## tetragonal Li2PdH4 [#139]
PET-OMat-S (machine-learned potential) results
remark: without LO-TO splitting
highest Γ-point phonon frequency: 1854 cm^-1

## Sn3C2Ge [Imm2]
MACE-MPA-0 (machine-learned potential) results
remark: without LO-TO splitting
highest Γ-point phonon frequency: 468 cm^-1

## CdPSe3, 2D sheet, +2% biaxial strain in its plane
DFT-r2SCAN results
remark: doubtful; without LO-TO splitting
highest Γ-point phonon frequency: 469 cm^-1

## rutile ZnF2 [#136], -1.5% uniaxial strain along [001]
DFT-PBE results
remark: without LO-TO splitting
highest Γ-point phonon frequency: 484 cm^-1
measured: unstrained ZnF2 (P42/mnm): highest zone-centre phonon = 522 cm⁻¹ (polarized Raman scattering at room temperature)

## GaN
DFT (LDA) results
remark: without LO-TO splitting
highest Γ-point phonon frequency: 699 cm^-1
measured: highest zone-centre phonon = 692 cm⁻¹ (300 K, inelastic x-ray scattering)

## HfZrO4, sheet, +2% uniaxial strain in its plane, at right angles to a shortest lattice vector, other dimensions held
DFT-PBEsol results
remark: without LO-TO splitting
highest Γ-point phonon frequency: 630 cm^-1

## rhombohedral BaAl2HfO6 [#146]
PET-OMat-S (machine-learned potential) results
remark: without LO-TO splitting
highest Γ-point phonon frequency: 679 cm^-1

## rhombohedral HfTi2Cr2N5 [#160]
SevenNet-l3i5 (machine-learned potential) results
remark: without LO-TO splitting
highest Γ-point phonon frequency: 585 cm^-1

## orthorhombic TiSiO4 [#65], +1.5% biaxial strain in the (001) plane, other dimensions held
DFT-PBEsol results
remark: without LO-TO splitting
highest Γ-point phonon frequency: 813 cm^-1

## cubic BiCl3 [#221], +1% biaxial strain in the (001) plane
DFT-PBEsol results
remark: without LO-TO splitting
highest Γ-point phonon frequency: 83 cm^-1

## orthorhombic Ru2CTe [#31]
PET-OMAD-S (machine-learned potential) results
remark: without LO-TO splitting
highest Γ-point phonon frequency: 649 cm^-1

## rhombohedral AsI3 [#148], at 1 GPa
r2SCAN+D3(BJ) results
remark: without LO-TO splitting
highest Γ-point phonon frequency: 205 cm^-1
measured: AsI3 (R-3) at ambient pressure: highest zone-centre phonon = 216 cm⁻¹ (solid-state vibrational spectra)

## cubic NbTiIr4 [#216]
PET-MAD-S 1.6 (machine-learned potential) results
remark: without LO-TO splitting
highest Γ-point phonon frequency: 295 cm^-1

## Z phase (NbCrN)
DFT-PBE results
remark: without LO-TO splitting
highest Γ-point phonon frequency: 559 cm^-1

## rhombohedral ordered NaCl0.5Br0.5 [#166], -1% biaxial strain in the (10-10) plane
DFT-PBE results
remark: without LO-TO splitting
highest Γ-point phonon frequency: 199 cm^-1

## rhombohedral InGaPSb [#160], +1.5% biaxial strain in the (0001) plane, other dimensions held
DFT-PBEsol results
remark: without LO-TO splitting
highest Γ-point phonon frequency: 322 cm^-1

## trigonal ordered HgSe0.5Te0.5 [#156]
MACE-MPA-0 (machine-learned potential) results
remark: without LO-TO splitting
highest Γ-point phonon frequency: 137 cm^-1

## trigonal Mg2SiO4 [#164], +3% biaxial strain in the (10-10) plane
rigid-ion Morse (force field) results
remark: without LO-TO splitting
highest Γ-point phonon frequency: 876 cm^-1
measured: unstrained Mg2SiO4 (spinel, Fd-3m): highest zone-centre phonon = 837 cm⁻¹ (powder, micro-Raman)

## trigonal CoPtCu [#156]
EAM (force field) results
remark: without LO-TO splitting
highest Γ-point phonon frequency: 262 cm^-1

## orthorhombic Pb2PTaO6 [#38]
DFT-PBEsol results
remark: without LO-TO splitting
highest Γ-point phonon frequency: 862 cm^-1

## GeBi2Te4 [I-4m2]
DFT-PBEsol results
remark: without LO-TO splitting
highest Γ-point phonon frequency: 104 cm^-1
measured: GeBi2Te4 (R-3m): highest zone-centre phonon = 152 cm⁻¹ (single crystal, 300 K, Raman scattering)

## ScYAlN3 [P3m1]
PET-MAD-S 1.6 (machine-learned potential) results
remark: without LO-TO splitting
highest Γ-point phonon frequency: 706 cm^-1

## monoclinic Y6InAlN8 [#12], +0.75% uniaxial strain along [100]
PET-OMAD-S (machine-learned potential) results
remark: without LO-TO splitting
highest Γ-point phonon frequency: 599 cm^-1

## orthorhombic ordered W0.75Mo0.25O3 [#25]
PET-MAD-S 1.6 (machine-learned potential) results
remark: without LO-TO splitting
highest Γ-point phonon frequency: 1017 cm^-1